According to SevenNet-l3i5 (machine-learned potential), LaYTa2O8 (P2) has a volume of 13.4 Å³/atom.
At the PBE+D3(BJ) level, Bi1 Se4 V1 (P-6m2, no. 187) ((0001) plane strained biaxially by +0.5%) shows a cell parameter a of 3.518 Å, a c of 12.94 Å, a theoretical density of 6.893 g/cm3, an average nearest-neighbor distance of 2.716 Å, a minimum distance from Se to its nearest neighbors of 2.545 Å and a distance from Se to its farthest first-shell neighbor of 2.887 Å.
Measurements on unstrained K2MnS2 (Ibam) find a volume of 27.06 Å³/atom (diffraction). At the MACE-MPA-0+D3(BJ) (machine-learned potential) level, K2MnS2 (Ibam) (+0.8% uniaxial strain along [100]) shows a volume of 26.8 Å³/atom.
At the PBEsol level, a sheet of SnPt2Se6 (+0.5% biaxial strain in its plane) shows an average nearest-neighbor distance of 2.523 Å, a distance between the outermost atomic planes of 2.995 Å, a minimum distance from Se to its nearest neighbors of 2.496 Å and a distance from Se to its farthest first-shell neighbor of 2.706 Å.
According to PBE+D3(BJ), Hf2 I3 P3 (Pm, no. 6) ((001) plane strained biaxially by +0.8%) has a mean density of states in a window of roughly ±0.2 eV centred on E_F of 0.188 states/eV per atom, an E(ε) − E(0) of 0.657 meV per atom and an average of the two in-plane principal stresses (tension taken as positive) of 0.579 GPa.
At the PBE+U level, Al2 B2 Eu1 O7 (R-3c, no. 167) shows a cell parameter a of 4.959 Å and a c of 48.65 Å.
According to LDA, ordered Mg0.5Zn0.5O (P3m1, no. 156) has a formation energy from the elements of -2.36 eV per atom.
At the PBEsol level, Al2 In4 N3 Sb3 (P3m1, no. 156) shows a volume of 22.2 Å³/atom.